Calculated properties

Formula; Symmetry; Case; lab value; Theory; Atomic volume [Å3/atom]
cubic Nb3Sn; -; -; volume 18.49 Å³/atom (diffraction); PET-OMat-S (machine-learned potential); 18.9
FePtNi2Si5; Imm2; -; -; DFT (PBEsol); 13.3
Na3Ba3As2Bi; P-62m, No. 189; at 3 GPa; -; BEEF-vdW; 30.3
ScNiC2; P4/nmm, No. 129; -; -; rev-vdW-DF2; 10.2
MnTe2; Cmce; -; MnTe2 (Pa-3): volume 27.89 Å³/atom (diffraction); rev-vdW-DF2; 25.6
β-NiZn; Pm-3m, No. 221; -; volume 12.30 Å³/atom (diffraction); hybrid DFT (HSE06); 11.8
LaCoO3; Imma, No. 74; at 3 GPa; LaCoO3 (Pm-3m) at ambient pressure: volume 11.15 Å³/atom (diffraction); DFT (PBEsol); 10.7
In2B3N4As; Imm2, No. 44; -; -; rev-vdW-DF2; 11.6
Pd5Cu3; C2/m, No. 12; -; -; DFT (r2SCAN); 13.9
FePt3Ni8; P2/m, No. 10; biaxial ε∥ = +3%, (100) plane; -; SevenNet-l3i5 (machine-learned potential); 12.5
Nb2Ru5Al; Pmmm, No. 47; -; -; DFT (PBEsol); 14.4
HfTaRu2O8; C2/m, No. 12; -; -; DFT (r2SCAN); 11.4